Calculated properties

formula; symmetry; system; theory; remark; calculated Eg [eV]; experiment
wolframite-type ScNbO₄; P2/c; -; DD-r²SCANH with spin-orbit coupling; -; 5.79; band gap 4.8 eV (monoclinic wolframite-type, powder, UV-vis diffuse reflectance)
Ga₂GeAs₂; Imm2; -; hybrid DFT (HSE06); -; 1.22; -
NbVTe₂Cl₆O₂F₈; Cm; -; hybrid DFT (HSE06); -; 4.01; -
BaLaY3Si3O13; P-3; -; hybrid DFT (HSE06); -; 6.09; -
MgRh₂Se₄; Fd3̄m; -; hybrid DFT (HSE06); -; 1.58; -
Be₂B₃N₇; P6̄2m; -; hybrid DFT (HSE06); -; 2.23; -
Cs₂Er₂WO₄(AsO₄)₂; P2₁2₁2₁; -; PBE0; 4f levels left out; 6.81; -
ZrSn₂Se₄; Pbam; -; hybrid DFT (HSE06); -; 1.01; -
AuIn₃Te₅; C222; -; hybrid DFT (HSE06); -; 0.62; -
KNbS₂; P2₁/m; -; r²SCAN+rVV10; -; 0.00; -
La₄O₄(O₂)₃; C2/m; ISPIN = 1; r²SCAN+rVV10; -; 0.07; -
monoclinic AlNbO₄; C2/m; -; hybrid DFT (HSE06); -; 5.22; -
CaIn₂O₄; Fd3̄m; -; hybrid DFT (HSE06); -; 3.57; CaIn2O4 (Pnma): band gap 3.2 eV (powder, approximate, RuO2-loaded photocatalyst)
NaNbO2; P63/mmc; -; hybrid DFT (HSE06); -; 2.27; -
Ga₂HfSnO₇; P1̄; -; hybrid DFT (HSE06); -; 4.54; -
CaMg₂Sb₂; P3̄m1; -; hybrid DFT (HSE06); -; 1.35; -
MgZn3S4; I-42m; -; hybrid DFT (HSE06); -; 3.67; Zn0.75Mg0.25S (alloy, P63mc): band gap 3.95 eV (film, 300 K, optical transmission)
Ba₄Y₃AgAl₄O₁₅; P3m1; -; hybrid DFT (HSE06); -; 4.54; -
MgIn2SnN4; Pmn21; -; DFT (r2SCAN); -; 0.86; -
NaGa₂(N₃)N₂; Cmc2₁; -; hybrid DFT (HSE06); -; 3.23; -
Li5MgZnAs3; Cm; -; DD-RSH-CAM with spin-orbit coupling; -; 1.88; -
Cu₆Mn₂S₅; Cc; -; DFT (r2SCAN); -; 1.10; -
K₄Sr₃Bi(CO₃)₄SF₃; Pmm2; -; rev-vdW-DF2; -; 1.94; -
Ga2O3; Ia-3; -; hybrid DFT (HSE06); -; 4.32; Ga2O3 (C2/m): band gap 4.9 eV (direct)
BaAs₂O₆; P3̄1m; -; hybrid DFT (HSE06); -; 5.58; -
Cu2WTe4; I-42m; -; DFT (r2SCAN); -; 0.80; -
CsF₃; R3̄m; -; hybrid DFT (HSE06); -; 4.06; -
Ag₂MgGeS₄; Pc; -; hybrid DFT (HSE06); -; 2.57; -
MgRu₃B₄; P6₃/m; -; r²SCAN+rVV10; -; 0.00; -
Hg₂WO₄; P2₁/c; -; hybrid DFT (HSE06); -; 3.59; -
MgBeMn₂Ga₄Mo₃O₁₆; P6₃mc; -; hybrid DFT (HSE06); -; 2.62; -
weberite Ca₂Sb₂O₇; -; -; G0W0 with spin-orbit coupling; -; 4.65; band gap 4.02 eV